Computed values

| Formula | Symmetry | Case | Method | Remark | Result | lab value |
|---|---|---|---|---|---|---|
| Ru$_{3}$Ga | P6$_{3}$/mmc, #194 | - | PBE | - | density of states within about 0.4 eV of the Fermi level 1.293 states/eV per atom | - |
| cubic Laves phase SrAl$_{2}$ | - | - | LDA | - | density of states within about 0.4 eV of the Fermi level 0.501 states/eV per atom | - |
| CoNiSi2 | Pmc21 | - | r2SCAN | - | density of states within about 0.4 eV of the Fermi level 0.307 states/eV per atom | - |
| Al$_{2}$Cd | I4/mmm, #139 | neutral Al-on-Cd antisite (Al$_{Cd}$), 27-atom supercell | PBEsol | - | density of states within about 0.4 eV of the Fermi level 0.393 states/eV per atom | - |
| Rb$_{2}$SbCl$_{6}$ | Fm$\bar{3}$m, #225 | neutral Cl vacancy (V$_{Cl}$), 36-atom supercell | PBEsol | - | density of states within about 0.4 eV of the Fermi level 0.208 states/eV per atom | - |
| Si$_{2}$CGe | R3m, #160 | P substitutional on Si (P$_{Si}$) (next to 1 Ge and 3 Si), 1 of 14 replaced | LDA | - | density of states within about 0.4 eV of the Fermi level 0.163 states/eV per atom | - |
| Nb$_{4}$CoP | P4/mcc, #124 | - | r2SCAN | - | density of states within about 0.4 eV of the Fermi level 0.828 states/eV per atom | - |
| Mn$_{3}$CuN (manganese copper nitride) | R$\bar{3}$m, #166 | - | AM05 | not the ground state | density of states within about 0.4 eV of the Fermi level 1.165 states/eV per atom; spin polarisation near the Fermi level -5.64 %; largest spin moment on one atom 1.674 μB | Mn3CuN (tetragonal, P4/mmm): ordered moment = 2.85 μB (for Mn, Mn I and II sites, approximate) |
| InAl2N2P | P3m1 | C substituting for N (next to 3 Al and 1 In), 12.5% C | LDA | - | density of states within about 0.4 eV of the Fermi level 0.090 states/eV per atom | - |
| TiN | I4/mmm | neutral N vacancy, under +0.75% of biaxial strain in the (001) plane, 54-atom cell | r2SCAN | doubtful | density of states within about 0.4 eV of the Fermi level 0.424 states/eV per atom | - |
| SnPtSSe$_{3}$ | P3m1, #156 | neutral Sn-on-Se antisite (Sn$_{Se}$) (site 3 of 3), 24-atom supercell | PBE+D3(BJ) | - | density of states within about 0.4 eV of the Fermi level 0.338 states/eV per atom | - |
| CuFeOSe | P3m1, #156 | Cl substitutional on Se (Cl$_{Se}$), x_Cl = 11.1% | PBE | not the ground state | density of states within about 0.4 eV of the Fermi level 0.703 states/eV per atom; spin polarisation near the Fermi level -51.15 %; net spin moment of the cell 38.25 μB; largest spin moment on one atom 3.308 μB | - |
| TiSi | Cmmm | Hf substituting for Ti, 1 in 16 | r2SCAN | - | density of states within about 0.4 eV of the Fermi level 0.560 states/eV per atom | - |
| NbMoTe$_{4}$ | P$\bar{6}$m2, #187 | Sb substitutional on Te (Sb$_{Te}$) (next to 3 Mo), 6.25% Sb-doped, under +2.4% (0001) epitaxial strain | optB86b-vdW | doubtful: the cells may differ in a second way, such as a distortion that only some of them made, so their differences needn't come from the stated change | density of states within about 0.4 eV of the Fermi level 0.519 states/eV per atom | - |
| Fe$_{3}$Co$_{4}$In | Pmmm, #47 | - | r2SCAN | - | density of states within about 0.4 eV of the Fermi level 0.288 states/eV per atom; spin polarisation near the Fermi level 3.44 %; largest spin moment on one atom 3.076 μB | - |
| NbWS$_{4}$ | P$\bar{6}$m2, #187 | - | vdW-DF-C09 | - | density of states within about 0.4 eV of the Fermi level 0.362 states/eV per atom | - |
| W$_{5}$Mo$_{2}$C$_{7}$ | Cm, #8 | neutral C vacancy (V$_{C}$) (site 6 of 7), 42-atom supercell | r2SCAN | - | density of states within about 0.4 eV of the Fermi level 0.184 states/eV per atom | - |
| PbGeSi$_{4}$ | P3m1, #156 | - | r2SCAN | - | density of states within about 0.4 eV of the Fermi level 0.097 states/eV per atom | - |
| BaNb$_{3}$O$_{6}$ | Cm, #8 | - | PBE | - | density of states within about 0.4 eV of the Fermi level 0.411 states/eV per atom | - |
| TaP (tantalum phosphide) | P$\bar{6}$m2, #187 | - | revPBE | - | density of states within about 0.4 eV of the Fermi level 0.176 states/eV per atom | - |
| RuVCN | P3m1, #156 | W substitutional on vanadium (W$_{V}$) (next to 6 N), 1 of 8 replaced | PBEsol | doubtful: the average over energy may be far from the value at the Fermi level itself, and can even change the other way | density of states within about 0.4 eV of the Fermi level 0.584 states/eV per atom | - |
| NbO (niobium monoxide) | Pm$\bar{3}$m, #221 | neutral O vacancy (V$_{O}$), 24-atom supercell | PBE | - | density of states within about 0.4 eV of the Fermi level 0.413 states/eV per atom | - |
| Ti$_{2}$Pd$_{3}$Si$_{2}$ | R3m, #160 | - | PBEsol | - | density of states within about 0.4 eV of the Fermi level 0.457 states/eV per atom | - |
| TaS$_{2}$ (tantalum disulfide) | - | nanosheet | BLYP | doubtful | density of states within about 0.4 eV of the Fermi level 0.658 states/eV per atom | - |
| Ti$_{2}$WSi$_{3}$Ge$_{3}$ | C2, #5 | - | r2SCAN | - | density of states within about 0.4 eV of the Fermi level 0.297 states/eV per atom; energy of mixing from Ti2WGe6 and Ti2WSi6 in the C222 structure 27.41 meV/atom | - |
| CoPtNi | I4mm | neutral Ni-on-Co antisite, 27-atom cell | PBEsol | - | density of states within about 0.4 eV of the Fermi level 1.201 states/eV per atom; spin polarisation near the Fermi level -56.70 %; net spin moment of the cell 24.04 μB; largest spin moment on one atom 1.828 μB | - |
| VOCl (vanadium(III) oxychloride) | Pmmn, #59 | - | vdW-DF-C09 | - | density of states within about 0.4 eV of the Fermi level 0.747 states/eV per atom; spin polarisation near the Fermi level 99.90 %; largest spin moment on one atom 1.908 μB | ordered moment = 1.3 μB (for V, roughly, at 2 K, by neutron diffraction, on a powder) |
| TiSnS$_{3}$Te | P3m1, #156 | P substitutional on S (P$_{S}$) (site 3 of 3), with 8.33% phosphorus and -0.5% equibiaxial strain parallel to (0001) in the ordered crystal's frame | LDA | - | density of states within about 0.4 eV of the Fermi level 0.290 states/eV per atom | - |
| Mo3NbS8 | P-6m2 | - | r²SCAN+D3(BJ)-ATM | - | density of states within about 0.4 eV of the Fermi level 0.183 states/eV per atom | - |
| WMoAl$_{10}$ | P312, #149 | Pb substitutional on Al (Pb$_{Al}$) (site 3 of 5), 1 of 30 replaced | LDA | - | density of states within about 0.4 eV of the Fermi level 0.203 states/eV per atom | - |
| A15 niobium-germanium | - | As substitutional on Ge (As$_{Ge}$), 1 of 8 replaced | LDA | doubtful: the average over energy may be far from the value at the Fermi level itself, and can even change the other way | density of states within about 0.4 eV of the Fermi level 0.982 states/eV per atom | - |
| FeSi-type AuBe | - | neutral Be-on-Au antisite (Be$_{Au}$), 32-atom supercell | PBE | doubtful: the average over energy may be far from the value at the Fermi level itself, and can even change the other way | density of states within about 0.4 eV of the Fermi level 0.175 states/eV per atom | - |